Simulation summary

## 2H-LiNbSe2
DFT-HSE06 results
V/N: 18 Å³ per atom

## Sb2Se (space group P-3m1)
rev-vdW-DF2 results
V/N: 29 Å³ per atom

## KLiMgSbP (space group P4/nmm)
rev-vdW-DF2 results
V/N: 23 Å³ per atom

## Li2LaSe2 (space group P-3m1)
r²SCAN+rVV10 results
V/N: 22 Å³ per atom

## Y5Bi3O12 (space group I213)
DFT-r2SCAN results
V/N: 16 Å³ per atom

## Sc3ON (space group R-3)
DFT-r2SCAN results
V/N: 14 Å³ per atom

## La2Pd5Au12 (space group R-3m)
DFT-r2SCAN results
V/N: 19 Å³ per atom

## HfNb4Cu2 (space group I4mm)
DFT-r2SCAN results
V/N: 17 Å³ per atom

## Ni4VO4(PO4)F2 (space group P21)
r²SCAN+U results
V/N: 12 Å³ per atom

## As2SO8 (space group Cc)
r²SCAN+rVV10 results
V/N: 11 Å³ per atom

## zinc-blende GeC
r²SCAN+rVV10 results
V/N: 12 Å³ per atom

## ScGeAsTe4 (space group Pnma)
DFT-r2SCAN results
V/N: 31 Å³ per atom

## KSe2 (space group Cmc21)
r²SCAN+rVV10 results
V/N: 31 Å³ per atom

## CsYFeS3 (space group Cmcm)
r²SCAN+rVV10 results
V/N: 27 Å³ per atom

## Be2GeO4 (space group I-42d)
DFT-HSE06 results
V/N: 9 Å³ per atom

## HgIn4P5 (space group I-4)
r²SCAN+rVV10 results
V/N: 25 Å³ per atom

## AlReO4 (space group I-4m2)
DFT-r2SCAN results
V/N: 11 Å³ per atom

## K3TlZn2Si2Te8 (space group P222)
DFT-HSE06 results
V/N: 32 Å³ per atom

## SrPt2Al (space group R-3m)
DFT-PBEsol results
V/N: 21 Å³ per atom

## Ca2Sn2Te3Se (space group P21/m)
r²SCAN+rVV10 results
V/N: 31 Å³ per atom

## AgGeSbSe3 (space group P21/c)
DFT-r2SCAN results
V/N: 28 Å³ per atom

## Hf4Co4SnSb3 (space group P-43m)
DFT-r2SCAN results
V/N: 18 Å³ per atom

## anti-CdI2-type Ta2C
DFT-r2SCAN results
V/N: 14 Å³ per atom
lab value: volume 13.77 Å³/atom (293 K, diffraction)

## GaSe (space group R-3m)
DFT-HSE06 results
V/N: 35 Å³ per atom
lab value: GaSe (P63/mmc): volume 24.24 Å³/atom (diffraction)

## ordered Sn0.5Si0.5As (space group P2/m)
DFT-r2SCAN results
V/N: 38 Å³ per atom

## BiTe2 (space group P-3m1)
r²SCAN+D4 results
V/N: 33 Å³ per atom

## Na4TeO5 (space group I4)
DFT-r2SCAN results
V/N: 13 Å³ per atom
lab value: Na4TeO5 (P-1): volume 11.88 Å³/atom (diffraction)

## ordered Cd0.5Zn0.5P2 (space group Pc)
r²SCAN+rVV10 results
V/N: 21 Å³ per atom

## BaCdSiO4 (space group Ama2)
DFT-r2SCAN results
V/N: 16 Å³ per atom

## AtBr (space group Cmc21)
r²SCAN+D4 results
V/N: 43 Å³ per atom

## cubic Lu2O3
DFT-r2SCAN results
V/N: 14 Å³ per atom
lab value: volume 14.04 Å³/atom (diffraction)

## TiV2O7 (space group Pa-3)
DFT-r2SCAN results
V/N: 16 Å³ per atom